DFT results

ordered Ta0.5Nb0.5C (P-6m2, hexagonal), (11-20) surface plane, 7.4-Å-thick slab by DFT-PBE -> work function 4.1 eV
Se4SnTi (P2/m, monoclinic), free-standing 2D crystal, layer count 4 by DFT-PBE -> work function 5.7 eV
TaW (Cmmm, orthorhombic), (010) surface plane, 6.9-Å-thick slab by RPBE -> work function 4.7 eV
HfN3Ti2 (I4/mmm, tetragonal), (110) surface plane, 4.3-Å-thick slab by DFT-PBEsol -> work function 2.6 eV
orthorhombic GeNi2, (010) surface plane, 7.7-Å-thick slab by DFT-r2SCAN -> work function 4.9 eV
GeNbNi2 (Pmmn, orthorhombic), (100) surface plane, 8.0-Å-thick slab by DFT-PBEsol -> work function 4.3 eV
CuAuSn, (001) film, about 13 Å thick, with In for the outermost Sn by DFT-PBE -> work function 4.2 eV
MnPTe3, free-standing 2D crystal by HSEsol (remark: doubtful: this k-mesh is coarse for a metal) -> work function 4.9 eV
ordered Zr0.5Ti0.5Si (Pmn21, orthorhombic), (100) surface plane, 7.5-Å-thick slab by DFT (LDA) -> work function 4.0 eV
Cu2RhZr3 (Cmmm, orthorhombic), (100) surface plane, 4.5-Å-thick slab by DFT-PBE -> work function 3.6 eV
ReSSe (P-3m1, trigonal), free-standing 2D crystal, 1 layer thick by PBE+D3(BJ) -> work function 4.3 eV
tetragonal As2BaFe2, (101) surface plane, 7.6-Å-thick slab by DFT-PBE (remark: doubtful) -> work function 3.2 eV; vs experiment: As2BaFe2 (122-type iron arsenide, I4/mmm): work function = 1.8 eV ((001) face, photoemission spectroscopy)
Ag2Sr (Imma, orthorhombic), (110) surface plane, 6.0-Å-thick slab by DFT-PBEsol -> work function 3.3 eV
AlMoRu2 (Fm-3m, cubic), (110) surface plane, 8.6-Å-thick slab by DFT-PBE -> work function 4.7 eV
As2CdFeNa2 (P-4m2, tetragonal), (001) surface plane, 21.6-Å-thick slab by DFT-PBEsol -> work function 2.4 eV
Pd5PtGe3 (Amm2), (010) surface, 5.8 Å film by DFT-PBEsol -> work function 4.7 eV